Computed values

* orthorhombic ordered Cd₀.₇₅Hg₀.₂₅S (Cmmm, #65): PET-OMat-S (machine-learned potential) volume 21.3 Å³ per atom
* orthorhombic ordered Cs₀.₅Rb₀.₅Te (Pmc2₁, #26), (001)-plane biaxial strain: -2%: GGA-PBEsol volume 39.6 Å³ per atom
* Si (C2/m), -1% uniaxial strain along [100]: PET-OMat-S (machine-learned potential) volume 21.1 Å³ per atom [measured: unstrained Si (Fd-3m): volume 20.02 Å³/atom (298 K, diffraction)]
* orthorhombic V₅Pd (Cmmm, #65), at a pressure of 3 GPa: MEAM (force field) (remark: doubtful: it relaxed to a cell whose proportions differ from the given one's by over 8%) volume 13.9 Å³ per atom
* tetragonal Co₄Ni (I4/m, #87): r²SCAN volume 10.7 Å³ per atom
* cubic CaMgAgY (F4̄3m, #216), +2.4% axial strain in the [110] direction: r²SCAN volume 26.6 Å³ per atom
* rhombohedral Na₂ZnO₂ (R3̄m, #166): r²SCAN (remark: doubtful: two programs disagree under PBEsol) volume 14.8 Å³ per atom
* tetragonal Ba₂AgCuTe₂F₂ (P4̄m2, #115), at a pressure of 2 GPa: SevenNet-l3i5 (machine-learned potential) volume 23.6 Å³ per atom
* trigonal HfPd₂P₂ (P3̄m1, #164): PET-OMat-S (machine-learned potential) volume 16.5 Å³ per atom
* CdS (I4/m): GGA-PBEsol volume 29.5 Å³ per atom [measured: CdS (F-43m): volume 24.81 Å³/atom (diffraction)]
* rhombohedral Pd₂PtTe₃Se₃ (R3, #146): WC volume 21.6 Å³ per atom
* cubic SrHe₂TiF₆ (Fm3̄m, #225): DFT-LDA volume 14.9 Å³ per atom
* tetragonal ordered Hf₀.₂Zr₀.₈ (I4/m, #87): GGA-PBEsol volume 22.1 Å³ per atom
* rhombohedral Cd₆ZnSe₇ (R3m, #160): HSE volume 28.1 Å³ per atom
* rhombohedral ordered Hg₀.₂Zn₀.₈Te (R3m, #160), at a pressure of 1.5 GPa: PET-OMat-S (machine-learned potential) volume 29.9 Å³ per atom
* Na2YScS4 (P-3m1): GGA-PBEsol volume 21.1 Å³ per atom
* trigonal K₂PbSnAs₂ (P3m1, #156): DFT-LDA volume 30.1 Å³ per atom
* tetragonal TiCu₂Pt₂ (I4/mmm, #139): GGA-PBEsol volume 13.9 Å³ per atom
* monoclinic ZrPtS₃Se (Cm, #8): rev-vdW-DF2 volume 21.3 Å³ per atom
* tetragonal Zr₂TiRh (P4/mmm, #123): HSE volume 18.7 Å³ per atom
* hexagonal ScIr₃B₂ (P6/mmm, #191): GAM volume 12.8 Å³ per atom
* L21 Ni₂MgSb: SCAN volume 14.0 Å³ per atom [measured: volume 13.84 Å³/atom (diffraction)]
* SrRhAl6 (P4/mmm): WC volume 19.6 Å³ per atom
* tetragonal Zr₂ZnGe (P4/mmm, #123): optPBE-vdW volume 19.0 Å³ per atom
* orthorhombic Ba₂NiN₂ (Fmmm, #69): HSE volume 21.5 Å³ per atom
* cubic Nb₃Ni (Pm3̄n, #223): TM volume 16.1 Å³ per atom
* ZrRhPdAu (Pmmm): r2SCAN+SOC volume 16.2 Å³ per atom
* Ga3AlP2Sb2 (R3m): r²SCAN volume 24.6 Å³ per atom
* tetragonal CuGaCl₄ (I4̄, #82): r²SCAN volume 25.2 Å³ per atom [measured: CuGaCl4 (P-42c): volume 24.90 Å³/atom (288 K, diffraction)]
* Pb3S2Se (P-3m1): PET-MAD-S 1.6 (machine-learned potential) volume 27.7 Å³ per atom
* cubic AuZnGe (F4̄3m, #216): HSE volume 18.9 Å³ per atom
* rhombohedral Pb₃SnS₄ (R3̄m, #166): DFT-LDA volume 24.1 Å³ per atom